- Nb2Mo2SSe7 in P3m1, +1.6% uniaxial strain along [1-100], other dimensions held: PBE+D3(BJ) (remark: doubtful) average DOS within approximately ±0.4 eV of the Fermi level 0.383 states/eV per atom
- Bi2Se3 in Pnma, at 6 GPa: LDA volume per atom 23.9 Å3/atom; vs measured: Bi2Se3 (Pnma) at ambient pressure: volume = 28.11 Å³/atom (diffraction)
- CsNiCl3-type Br$_{3}$CdCs, +2% strain along [11$\bar{2}$0], no Poisson relaxation: HSE06@PBE theoretical smallest valence-to-conduction band gap at the same k-point 3.975 eV; vs measured: unstrained Br3CdCs (P63/mmc): optical gap = 4.1 eV (experimental value quoted from earlier work)
- Nb$_{2}$O$_{6}$SrTa in Amm2: LDA volume per atom 12.3 Å3/atom
- Hf$_{2}$S$_{5}$Se$_{3}$Sn$_{2}$ in Cm, shear strain of +3% between the [010] and [100] directions: SevenNet-l3i5+D3(BJ) (machine-learned potential) energy difference ΔE with respect to the unstrained lattice 2.081 meV per atom, σ$_{shear}$ 0.949 GPa
- wurtzite AlSb, +1.5% (0001) biaxial strain, out-of-plane dimension fixed: GW (G₀W₀@LDA) theoretical smallest valence-to-conduction band gap at the same k-point 1.154 eV; vs measured: unstrained AlSb (F-43m): smallest direct gap = 2.21 eV (298 K)
- ordered Si$_{0.5}$Ge$_{0.5}$ in P6$_{3}$/mmc: PBE volume per atom 18.4 Å3/atom
- Ag$_{2}$Cu$_{4}$Ni in I4mm: PBEsol lattice constant a 2.765 Å, unit-cell parameter c 23.30 Å, volumetric mass density 9.855 g/cm^3, mean distance to the closest neighbouring atom 2.507 Å, shortest Ni–X distance (X in the first shell) 2.424 Å, longest Ni–neighbour distance in the first coordination sphere 2.427 Å
- O$_{8}$Si$_{3}$Ti in Immm, in the SnSi$_{3}$O$_{8}$ lattice: HSE06 theoretical smallest valence-to-conduction band gap at the same k-point 3.404 eV
- Pb2SSe in R-3m, at 3 GPa: PBEsol (remark: without LO-TO splitting) highest-frequency Γ mode without LO–TO splitting 202 cm^-1
- Cd3SSeTe in P3m1, -1.5% biaxial strain in the (0001) plane: PBEsol0 theoretical bandgap energy 1.09 eV
- ordered GaTe$_{0.25}$Se$_{0.75}$ in P3m1, -1.5% strain applied along the [1$\bar{1}$00] axis: PBE+D4 hole eff. mass (directional harmonic avg.) 0.198 m0
- W4S3Se5 in P3m1, P3m1 order with 15% unlike pairs: PET-OMAD-S+D3(BJ) (machine-learned potential) formation energy per atom -0.74 eV/atom
- HfN$_{3}$Zr$_{2}$ in P$\bar{3}$m1, -2% (0001) biaxial strain: PBEsol average DOS within approximately ±0.2 eV of the Fermi level 0.293 states/eV per atom, energy difference ΔE with respect to the unstrained lattice 14.52 meV per atom, direction-averaged in-plane stress σ$_{ip}$ (positive for tension) -10.20 GPa
- rocksalt OZn: MACE-MPA-0+D3(BJ) (machine-learned potential) B$_{0}$ 195 GPa; vs measured: bulk modulus = 202.5 GPa (powder, 300 K, high-pressure X-ray diffraction)
- CsCl-type TiZn: PBE average DOS within approximately ±0.4 eV of the Fermi level 0.761 states/eV per atom
- GeN$_{4}$SiZn$_{2}$ in Pc, -1% (001) biaxial strain: mBJ hole eff. mass (directional harmonic avg.) 1.270 m0
- GeHfO$_{8}$SiTi in I$\bar{4}$m2: PBE (remark: doubtful) m$_{e}$* 4.41 m0
- Cd5Se2Te3 in I-4m2, at 4 GPa: PET-OMat-S (machine-learned potential) volume per atom 30.9 Å3/atom
- GeSi$_{5}$VW$_{2}$ in I4mm: PET-OMat-S (machine-learned potential) formation energy per atom -0.30 eV/atom
- AgCo in P$\bar{6}$m2: EAM (force field) B$_{0}$ 143 GPa
- Cu$_{3}$SeTe$_{2}$ in P$\bar{6}$m2: MACE-MPA-0 (machine-learned potential) formation energy per atom -0.04 eV/atom
- Fe3Co2Ni7 in Amm2, -1% uniaxial strain along [001]: MEAM (force field) volume per atom 11.2 Å3/atom
- ordered ZrSe$_{1.5}$S$_{0.5}$, nanosheet, in-plane strain: -1.5%, biaxial: GFN1-xTB (tight binding) hole eff. mass (directional harmonic avg.) 0.398 m0, energy difference ΔE with respect to the unstrained lattice 3.919 meV per atom, mean normal membrane stress (tension positive) -1.004 N/m